{"compound": "Ga2Pt", "space_group": "P4/mmm", "method": "DFT (LDA)", "V/N [Å³ per atom]": 17, "experiment": "Ga2Pt (Fm-3m): volume = 17.21 Å³/atom (diffraction)"}
{"compound": "CuTa2P3F3", "space_group": "Cm", "method": "r2SCAN+rVV10", "ΔEf [eV atom⁻¹]": -1.2}
{"compound": "Bi2S3", "system": "sheet", "method": "HSEsol", "electron affinity [eV]": 4.3}
{"compound": "WTiS3Te", "space_group": "P3m1", "method": "r2SCAN+rVV10", "net magnetization [Bohr magnetons per atom]": 0.0}
{"compound": "MgZnCl4", "space_group": "C2/m", "method": "r2SCAN+D4", "remark": "doubtful", "hole effective mass (harmonic mean over directions) [m_e]": 1.344}
{"compound": "Ti6AlInC2", "space_group": "Pmma", "system": "+1.5% biaxial strain in the (100) plane", "method": "DFT-PBEsol", "mean density of states in a window of roughly ±0.4 eV centred on EF [states/eV per atom]": 0.696, "strain energy [meV/atom]": 5.498, "average in-plane stress (σxx + σyy)/2 (tensile > 0) [GPa]": 4.830}
{"compound": "Cd2Re2O7", "space_group": "Fd-3m", "method": "DFT-PBEsol", "mean density of states in a window of roughly ±0.4 eV centred on EF [states/eV per atom]": 0.594, "spin polarization near the Fermi level [%]": -4.33, "maximum local spin moment [μB]": 0.340}
{"compound": "InGaN2", "space_group": "P3m1", "system": "+2.4% shear strain between [0001] and [1-100]", "method": "DFT (LDA)", "hole effective mass (harmonic mean over directions) [m_e]": 0.196, "strain energy [meV/atom]": 1.484, "τ [GPa]": 1.498}
{"compound": "GeSi2O6", "space_group": "C2", "method": "GW (G₀W₀@PBEsol)", "calculated minimum vertical band gap [eV]": 7.645}
{"compound": "Re2S3Te", "space_group": "Imm2", "method": "r2SCAN+rVV10", "remark": "doubtful: it includes the strain energy of another functional's geometry", "ΔEf [eV atom⁻¹]": -0.3}
{"compound": "AgIn2", "space_group": "C2/m", "method": "PET-OMat-S (machine-learned potential)", "remark": "doubtful: it relaxed to a cell whose proportions differ from the given one's by over 8%", "ΔEf [eV atom⁻¹]": 0.0}
{"compound": "PbZrO3", "space_group": "Amm2", "method": "DFT-PBEsol", "V/N [Å³ per atom]": 14, "experiment": "volume = 14.36 Å³/atom (diffraction)"}